CuBiS2 (Pnma) / r2SCAN (remark: without LO-TO splitting) / highest phonon wavenumber at q = 0 (without LO–TO splitting): 321 cm-1
YNiIn2 (Cmcm) / HISS / mean atomic volume: 20.4 A^3/atom [measured: volume 20.52 Å³/atom (diffraction)]
SrPd2Sb (R-3m) / PBEsol / electronic density of states near the Fermi level (within about 0.2 eV): 0.443 states/eV per atom / average band velocity magnitude at EF: 6.059 10⁵ m/s / GH: 28.15 GPa / modulus of elasticity (Hill average): 73.72 GPa / C11: 154.9 GPa / C12: 70.70 GPa
MnPd2Pt (P4/mmm) / HISS (remark: without LO-TO splitting) / highest phonon wavenumber at q = 0 (without LO–TO splitting): 221 cm-1
Al4AsSbBi2 (P2/m), under 1.5 GPa pressure / PET-MAD-S 1.6 (machine-learned potential) / lowest ω_opt(Γ) (< 0 if imaginary): 21.92 cm-1
CsRbCd2P2 (P4mm) / PET-MAD-S 1.6 (machine-learned potential) / mean atomic volume: 28.8 A^3/atom
GaSiP (R3m) / PET-MAD-S 1.6 (machine-learned potential) / mean atomic volume: 20.2 A^3/atom
YGaAl3N5 (Imm2), (100) in-plane biaxial strain of +1.5%, no out-of-plane cell relaxation / HSE06 / calculated electronic band gap: 3.10 eV
Pt5Ag3 (Cmmm) / AM05 / electronic density of states near the Fermi level (within about 0.2 eV): 0.872 states/eV per atom
ZrPdIn (P63/mmc) / vdW-DF3-opt2 / E_form: -0.61 eV per atom
SnGeSi6 (Pm), shear strain of +2.25% between the [100] and [001] directions / PBEsol / strain energy: 1.395 meV atom⁻¹ / τ_shear: 0.908 GPa
BaZn2Al3 (P6/mmm) / r2SCAN / bulk resistivity × MFP, c direction: 12.72 10⁻¹⁶ Ω m²
L12 Ag3Mg / HSE06 / electronic density of states near the Fermi level (within about 0.2 eV): 0.289 states/eV per atom
Ge4I3Br5 (Cm) / HSE06 (remark: doubtful: it includes the strain energy of another functional's geometry) / energy of mixing ΔE_mix (reference states: GeI2 and GeBr2, both in space group P-3m1): -1.575 meV atom⁻¹
Cs2NiF5 (P4/mmm), -3.6% [001] uniaxial strain, lateral dimensions fixed / HSE06 / net spin moment: 0.00 μ_B/atom
zinc monoxide (F-43m), (110) in-plane biaxial strain of -1.6% / PBEsol on HSE06 bands with spin–orbit coupling / electron mobility averaged over all directions at 300 K: 388.0 cm2/V·s / mean mobility of electrons parallel to the strained plane at T = 300 K: 378.0 cm2/V·s / electron mobility μ⊥ (perpendicular to the strained plane, T = 300 K): 408.0 cm2/V·s [measured: unstrained ZnO (wurtzite, P63mc): electron mobility 200 cm²/(V s) (bulk)]
HfZrSi (P63/mmc) / PBEsol / C33: 257.8 GPa / C44: 72.16 GPa / isotropically averaged Drude plasma energy: 2.779 eV / Drude ħω_p (ab-plane component): 2.088 eV / intraband plasma energy for polarisation parallel to the c axis: 3.801 eV / directionally averaged resistivity–mean free path product: 27.52 10⁻¹⁶ Ω m²
wurtzite cadmium(II) selenide, (10-10) in-plane biaxial strain of +1% / PBEsol / lowest ω_opt(Γ) (< 0 if imaginary): 33.90 cm-1
TaNbCN (P-3m1) / rSCAN / calculated electronic band gap: 0.00 eV
Cs2SrSn2S4 (C2/m) / PBEsol / calculated electronic band gap: 0.87 eV
Sr2H4SeS3 (Cm), -2% strain applied along the [001] axis / evGW0@PBEsol / calculated electronic band gap: 5.40 eV
TiGeSi (P4/mmm) / r2SCAN / electronic density of states near the Fermi level (within about 0.2 eV): 0.720 states/eV per atom / isotropically averaged Drude plasma energy: 5.489 eV / Drude ħω_p (ab-plane component): 5.556 eV / intraband plasma energy for polarisation parallel to the c axis: 5.350 eV / directionally averaged resistivity–mean free path product: 9.350 10⁻¹⁶ Ω m² / bulk resistivity × MFP, basal plane: 9.167 10⁻¹⁶ Ω m²
Ba2Mg2Al5Ga (C222) / PBEsol (remark: doubtful: it relaxed to a cell whose proportions differ from the given one's by over 8%) / longitudinal acoustic velocity (polycrystalline average): 5.025 km/s / shear sound speed (polycrystalline): 3.015 km/s / Debye temperature derived from elastic moduli: 343.2 K
TiNbPd4 (Cmmm) / HSE06 / calculated electronic band gap: 0.00 eV